{"compound": "orthorhombic copper germanate", "method": "LDA", "remark": "not the ground state; doubtful", "atomic volume [Å³/atom]": 11.4, "experiment": "volume 11.95 Å³/atom (diffraction)"}